Simulation summary

Task: estimate the HSEsol result for Cu2Mg2Se2S (space group R3m).
Answer: theoretical band gap E_g 1.7 eV

Q: What does hybrid DFT (HSE06) give for beta-NaN3?
A: The theoretical band gap E_g is 5.3 eV.

Q: What does DFT (r2SCAN) give for Ta2NiC (tantalum nickel carbide) (space group No. 194)?
A: The theoretical band gap E_g is 0.0 eV.

Task: estimate the hybrid DFT (HSE06) result for ordered Mg0.5Zn0.5Po (space group No. 122).
Answer: theoretical band gap E_g 1.1 eV

Q: What does DFT (r2SCAN) give for Ba4Mg intermetallic (space group No. 139)?
A: The theoretical band gap E_g is 0.0 eV.

Task: estimate the DFT (r2SCAN) result for NaGe2N3 (space group Cmc21).
Answer: theoretical band gap E_g 3.1 eV

Q: What does DD-RSH-CAM give for Na2O2 (sodium oxide) (space group No. 189)?
A: The theoretical band gap E_g is 7.4 eV.

Q: What does hybrid DFT (HSE06) give for CaMgBiI (calcium magnesium bismuth iodide) (space group No. 164)?
A: The theoretical band gap E_g is 1.9 eV.

Q: What does hybrid DFT (HSE06) give for SrSm2BeO5 (strontium samarium beryllium oxide) (space group No. 33) (remark: 4f levels left out)?
A: The theoretical band gap E_g is 5.5 eV.

Q: What does DFT (PBE) give for NaLu3O4Cl2 (space group No. 63)?
A: The theoretical band gap E_g is 2.2 eV.

When ZnSiP2 (I-42d) is measured, the band gap is 2.07 eV (experimental pseudodirect gap quoted from Landolt-Börnstein).
Q: What does HSEsol give for ZnSiP2 (space group Pna21)?
A: The theoretical band gap E_g is 2.1 eV.

Task: estimate the r2SCAN0 result for SrCa2F6 (strontium calcium fluoride) (space group No. 164).
Answer: theoretical band gap E_g 10.4 eV

Q: What does hybrid DFT (HSE06) give for Cs2PtP2 (cesium platinum phosphide) (space group No. 63)?
A: The theoretical band gap E_g is 1.5 eV.

Q: What does DFT (r2SCAN) give for CuNi2TeO6 (space group No. 2)?
A: The theoretical band gap E_g is 0.8 eV.

Task: estimate the GW (G0W0 from r2SCAN) result for HB3O5 (space group No. 4).
Answer: theoretical band gap E_g 11.4 eV

Q: What does PBE0 give for FeSbO4 (space group No. 109)?
A: The theoretical band gap E_g is 3.6 eV.

Q: What does r2SCAN+rVV10 give for Eu2PO3N (space group P21/m)?
A: The theoretical band gap E_g is 0.9 eV.

Q: What does HSE06 with spin-orbit coupling give for Lu2CCl2 (space group R-3m)?
A: The theoretical band gap E_g is 1.7 eV.

Task: estimate the DFT (PBE) result for Na2S2O6 (space group No. 58).
Answer: theoretical band gap E_g 5.0 eV

Task: estimate the r2SCAN+rVV10 result for KTl4Te3 (potassium thallium telluride) (space group No. 140).
Answer: theoretical band gap E_g 0.0 eV

Q: What does hybrid DFT (HSE06) give for LiLaSiO4 (space group No. 33)?
A: The theoretical band gap E_g is 6.4 eV.

As measured, Li2GeO3 (Cmc21) has an optical gap of 6.0 eV.
Q: What does GW (G0W0 from r2SCAN) give for Li2GeO3 (space group No. 36) (start: r²SCAN)?
A: The theoretical band gap E_g is 7.1 eV.

Q: What does hybrid DFT (HSE06) give for Cu3AlS4 (copper aluminum sulfide) (space group No. 215)?
A: The theoretical band gap E_g is 0.0 eV.

Q: What does DFT (PBE) give for CaCo2Si2 (space group I4/mmm)?
A: The theoretical band gap E_g is 0.0 eV.